| Compound | Space group | Method | Volume [Å³/atom] | measured |
|---|---|---|---|---|
| ThGeO4 | I41/amd | r2SCAN | 14.4 | volume 14.24 Å³/atom (diffraction) |
| CsBaP | Pnma | r2SCAN+rVV10 | 37.9 | - |
| VW4Mo4 | Fmmm | r2SCAN | 15.5 | - |
| Mg$_{5}$ZrTa$_{2}$N$_{8}$ | P1 | r2SCAN | 10.7 | - |
| BaCu2O4 | Cmmm | r2SCAN+rVV10 | 15.3 | - |
| Mg$_{4}$HfN$_{4}$ | P$\bar{1}$ | r2SCAN | 12.7 | - |
| Ba$_{6}$HfO$_{8}$ | Fm$\bar{3}$m | r2SCAN | 20.8 | - |
| Ag$_{4}$MoO$_{4}$ | I$\bar{4}$ | r2SCAN | 16.0 | - |